First-principles data

Compound	Space group	Case	measured	Method	Remark	Result
SrAgAsS4	I-4	on the lattice of BaAgAsS4	-	HSE	-	calculated smallest direct gap 3.072 eV
FeNiSe$_{4}$	P2$_{1}$/c	-	-	GGA-PBEsol	-	magnetic moment 0.01 μB/atom
Ca$_{4}$PtAg	C2/c	biaxially strained by +2.4% in the (001) plane	-	rMS-RPBEl	-	density of states within about 0.4 eV of the Fermi level 0.627 states/eV per atom
RuBi$_{2}$	Pnnm	-	-	HSE	-	formation energy -0.04 eV/atom
TaZrCN	R-3m	-	-	GGA-PBEsol	-	volume 11.5 Å³/atom
VCu$_{3}$	Pm-3m	-	-	GGA-PBEsol	-	largest spin moment on one atom 2.068 μB
Zr$_{6}$In$_{2}$N	P4/mmm	in the unit cell of Ti$_{6}$In$_{2}$N	-	r²SCAN	-	mean distance to the nearest neighbour 2.478 Å; mean distance from the Zr site to its first shell of neighbours 2.763 Å
In$_{3}$Al$_{2}$P$_{2}$N$_{2}$As	Pm	uniaxial [001] strain of +2%	-	GGA-PBEsol	-	volume 19.5 Å³/atom
Rb$_{2}$AuCuSe$_{2}$	C2/m	-	-	SG4	-	hole mass (harmonic mean over directions) 0.393 m_e; shear modulus (Hill average) 6.67 GPa; Young's modulus (Hill average) 17.41 GPa; Poisson's ratio (Hill average) 0.305; longitudinal speed of sound in a polycrystal 2.231 km/s
C6H8As2	P21/c	at 4 GPa	-	r²SCAN	-	hole mass (harmonic mean over directions) 0.344 m_e
Ca$_{2}$MnZnO$_{2}$SeS	P3m1	-	-	HSE	-	volume 18.7 Å³/atom
KRuO3	P21/c	+1% biaxial strain in the (001) plane, other dimensions held	-	HSE	doubtful: two programs disagree under PBEsol	calculated band gap 2.34 eV
YMn2SnSi	I4mm	-	-	MACE-MPA-0 (machine-learned potential)	not the ground state	lowest optical phonon at the zone centre (negative if imaginary) 107.5 cm⁻¹
AgInAl$_{5}$	P4/mmm	-	-	PET-MAD-S 1.6 (machine-learned potential)	-	bulk modulus 70 GPa
Sn2STe	Amm2	-	-	r²SCAN+rVV10	-	median energy of the optical transitions 1.742 eV
Ti$_{4}$GeSSe$_{9}$	Cm	-	-	r²SCAN+D3(BJ)	-	formation energy -1.09 eV/atom
2H-tungsten diselenide	-	+3.38% [11-20]/[1-100] shear strain	WSe2 (2H (Bernal-stacked) bilayer, P63/mmc): hole mass 0.38 m_e (few layers, 2 layers, scanning SET compressibility)	DFT-LDA	-	hole mass (harmonic mean over directions) 0.884 m_e
TiPt$_{8}$	I4/mmm	uniaxial [001] strain of -1%	unstrained TiPt8 (I4/mmm): volume 14.96 Å³/atom (diffraction)	EAM (force field)	-	volume 15.2 Å³/atom
Ca$_{3}$MgZn$_{2}$N$_{2}$Bi$_{2}$	Pm	-	-	r²SCAN	-	reflectance at 589 nm 36.49 %; refractive index at 589 nm 3.925; extinction coefficient at 589 nm 0.683; refractive index at 193 nm 1.344; extinction coefficient at 193 nm 1.910
Ba$_{2}$Ag$_{4}$CuGe$_{3}$	P-4m2	-	-	GGA-PBEsol	-	density of states within about 0.2 eV of the Fermi level 0.426 states/eV per atom
MnAu$_{3}$Mg	P2$_{1}$/m	-	-	HSE	-	density of states within about 0.2 eV of the Fermi level 0.276 states/eV per atom; spin polarisation near the Fermi level -7.76 %; largest spin moment on one atom 4.519 μB
changchengite (IrBiS)	-	uniaxial [001] strain of -2.4%	-	GGA-PBEsol	-	energy relative to the unstrained cell 8.695 meV/atom; uniaxial stress, positive in tension -6.049 GPa
C$_{15}$H$_{15}$N$_{3}$O$_{2}$	P-1	-	-	rVV10	-	calculated band gap 1.35 eV
Ni$_{9}$GaGe$_{2}$	P4/mmm	-	-	SevenNet-l3i5 (machine-learned potential)	-	volume 11.4 Å³/atom